Calculated properties

## CdLiVO4 (Cmcm, no. 63), P = 5 GPa
DFT-PBEsol results
V/N: 11.6 A^3/atom

## Mo2Al3 (C2/m, no. 12)
HISS results
V/N: 14.9 A^3/atom

## Ti2PtSSe5 (P3m1, no. 156), P = 4 GPa
rVV10 results
V/N: 20.4 A^3/atom

## SrNi2Si2N (I4/mmm, no. 139), uniaxial [100] strain of +1%
r2SCAN-L results
V/N: 14.6 A^3/atom

## NbRu (Cmmm)
MACE-MPA-0 (machine-learned potential) results
V/N: 16.1 A^3/atom
lab value: NbRu (P4/mmm): volume 15.21 Å³/atom (diffraction)

## Ca2PbSnO6 (P21/c, no. 14)
r2SCANh results
V/N: 12.9 A^3/atom

## CdYAl (P63/mmc)
hybrid DFT (HSE06) results
V/N: 23.0 A^3/atom

## Na3WO3F3 (R3, no. 146)
DFT-PBEsol results
V/N: 13.4 A^3/atom

## TiSi2C3 (P3m1, no. 156)
PET-OMAD-S (machine-learned potential) results
V/N: 11.2 A^3/atom

## Fe3PbSb2 (P-6m2, no. 187)
MACE-MPA-0 (machine-learned potential) results
V/N: 19.2 A^3/atom

## SrBa2Zn2Ga2 (R-3m, no. 166)
PET-OMat-S (machine-learned potential) results
V/N: 34.7 A^3/atom

## MgCdIn (F-43m, no. 216)
r2SCAN+D4 results
V/N: 24.7 A^3/atom

## hexagonal-diamond Ge (P63/mmc)
BEEF-vdW results
V/N: 24.3 A^3/atom
lab value: Ge (Fd-3m): volume 22.64 Å³/atom (298 K, diffraction)

## Mg2PbGeAs4 (I-4)
MACE-MPA-0 (machine-learned potential) results
V/N: 28.0 A^3/atom

## Rh5Cd (P4/mmm), +2.4% uniaxial strain along [110]
PET-OMAD-S (machine-learned potential) results
V/N: 14.4 A^3/atom

## WTi3 (Cmmm, no. 65)
r2SCAN+SOC results
V/N: 16.6 A^3/atom